crystal	symmetry	case	measured	theory	remark	result
tetragonal NiLaSiN	P4/nmm	-	-	DFT-HSE06	-	electronic density of states near the Fermi level (within about 0.4 eV) 0.337 states/eV per atom
rhombohedral RbCN	R3m	-	-	mTASK	-	lowest photon energy hν with α ≥ 10 μm⁻¹ 8.194 eV; reflectivity at 589 nm 3.472 %; RI at 589 nm 1.458; optical constant k at λ = 589 nm 0.000; RI at 193 nm 1.589; optical constant k at λ = 193 nm 0.000
CsCl-type RhHf	-	-	formation enthalpy -192 kJ/mol (give or take 0.023)	DFT-HSE06	doubtful: it includes the strain energy of another functional's geometry	formation enthalpy -1.0 eV per atom
tetragonal ordered Ta0.5Nb0.5Mo3	P4/mmm	2:2 superlattice	-	DFT-r2SCAN	-	formation enthalpy -0.1 eV per atom
orthorhombic potassium sodium niobate	Pmma	2:2 superlattice	-	DFT-HSE06	-	cell volume per atom 12 Å³/atom
tetragonal Pd2Zr2Hf2AgMg	P4mm	3:3 superlattice	-	DFT-PBEsol	-	electronic density of states near the Fermi level (within about 0.4 eV) 0.549 states/eV per atom
tetragonal MgCaCs2Sb2	P-4m2	-	-	PET-OMat-S (machine-learned potential)	-	cell volume per atom 41 Å³/atom
SrMg3Ag2	P6/mmm	-	-	DFT-PBEsol	-	cell volume per atom 24 Å³/atom
rock-salt indium monoselenide	-	-	bulk modulus 51.2 GPa (rock-salt, high-pressure phase, extrapolated to zero pressure, powder XRD)	DFT (LDA)	-	B0 65 GPa
tetragonal Ni4Pt	I4/m	-	-	PBEsol+SOC	-	electronic density of states near the Fermi level (within about 0.4 eV) 1.532 states/eV per atom; largest single-site spin moment (m_max) 0.624 Bohr magnetons; magnitude of the largest atomic orbital magnetic moment 0.106 Bohr magnetons
layered lithium niobite	-	-	-	PBE0-1/3	-	calculated electronic band gap 3.6 eV
NbGeO4	Cmmm	1 + 1 superlattice	-	MACE-MPA-0 (machine-learned potential)	-	formation enthalpy -2.2 eV per atom